First-principles data

| crystal | symmetry | system | functional | remark | result | expt. |
|---|---|---|---|---|---|---|
| cubic NiO | - | - | r²SCAN0 | - | B0 226 GPa | bulk modulus 199 GPa (bunsenite, isothermal, XRD compression) |
| α-WCl6 | - | - | r2SCAN | - | atomic volume 27.9 Å3/atom | volume 25.50 Å³/atom (diffraction) |
| B2 YRh | - | - | vdW-DF-cx | - | atomic volume 19.3 Å3/atom | volume 19.77 Å³/atom (diffraction) |
| Li3BO3 | P21/c | on the r2SCAN+rVV10 structure | r2SCAN | of the electrons alone, at long wavelengths | n 1.59; birefringence 0.0673 | - |
| Nb5Ga3 | I4/mcm, tetragonal | - | PBE+D3 | - | atomic volume 16.4 Å3/atom | volume 16.78 Å³/atom (diffraction) |
| tetragonal Fe2B | I4/mcm | - | LDA | - | a-axis length 4.929 angstrom; c 4.066 angstrom | a = 5.078 Å (CuAl2 type) |
| Tl6SI4 | P4/mnc, tetragonal | - | vdW-DF3-opt2 | - | a-axis length 9.147 angstrom; c 9.631 angstrom | a = 9.176, c = 9.588 Å (293 K, diffraction) |
| rock-salt RbF | - | - | MS2 | - | zone-center TO phonon frequency 146 cm^-1 | zone-centre TO phonon 155.9 cm⁻¹ (300 K) |
| EuCdGeSe4 | Ama2, orthorhombic | - | vdW-DF2 | - | spin magnetic moment of Eu 6.79 Bohr magnetons | - |
| orthorhombic GdFeO3 | - | - | PBE | - | optical permittivity ε_opt 11.5 | - |
| OsAl2 | I4/mmm | - | AM05 | - | a-axis length 3.149 angstrom; c 8.306 angstrom | a = 3.162, c = 8.302 Å (MoSi2 type) |
| grossular (Ca3Al2Si3O12) | - | - | MS2 | - | shear modulus (isotropic average) 106 GPa; isotropic Young's modulus 264 GPa; polycrystalline Poisson's ratio ν 0.240; second-order elastic constant C11 320 GPa; second-order elastic constant C12 93.0 GPa; second-order elastic constant C13 93.0 GPa | shear modulus 106.9 GPa (grossular garnet, 300 K, isotropic average), Poisson's ratio 0.237 (grossular garnet, 300 K, isotropic average from elastic moduli), C11 318.9 GPa (grossular garnet, single crystal, 300 K), C12 92.2 GPa (grossular garnet, single crystal, 300 K) |
| rock-salt YS | Fm-3m | - | rVV10 | - | atomic volume 21.6 Å3/atom | volume 20.65 Å³/atom (diffraction) |
| Co2B | I4/mcm, tetragonal | - | r²SCAN+D3 | - | spin magnetic moment of Co 1.41 Bohr magnetons | ordered moment 0.764 μB (for Co, saturation magnetization) |
| LiV3O8 | P21/m, monoclinic | - | PBE+D3 | - | a-axis length 6.653 angstrom; b 3.556 angstrom; c 11.759 angstrom; β angle 104.40 degrees | - |
| rock-salt CoO | - | - | r2SCAN | - | formation energy from the elements -1.07 eV/atom | formation enthalpy -239.3 kJ/mol (cubic, 298 K) |
| BaLa2In2Se7 | Pbam, orthorhombic | - | HSE06+D3 | - | a-axis length 11.926 angstrom; b 12.741 angstrom; c 4.152 angstrom | - |
| K2CrO4 | Pnma, orthorhombic | - | r2SCAN | - | computed bandgap 3.34 eV | - |
| Heusler Ni2HfAl | - | - | rVV10 | - | atomic volume 14.3 Å3/atom | - |
| Ta3N5 | Cmcm | on the r2SCAN structure | G₀W₀@r²SCAN | - | computed Eg^dir 2.51 eV | - |
| MnSiO3 | P21/c | - | r²SCAN+U | - | shear modulus (isotropic average) 48.0 GPa; isotropic Young's modulus 121 GPa; polycrystalline Poisson's ratio ν 0.257; second-order elastic constant C11 204 GPa; second-order elastic constant C12 88.8 GPa; second-order elastic constant C13 76.1 GPa | - |
| Hg3AsS4Cl | P63mc, hexagonal | - | r²SCAN+D3 | - | a-axis length 7.487 angstrom; c 8.974 angstrom | a = 7.451, c = 9.003 Å (hexagonal) |
| AgSbO3 | Fd-3m, cubic | - | revPBE | - | a-axis length 10.511 angstrom | a = 10.244 Å (298 K, diffraction) |
| CoCO3 | R-3c | - | optB86b-vdW | - | computed Eg^dir 0.46 eV | - |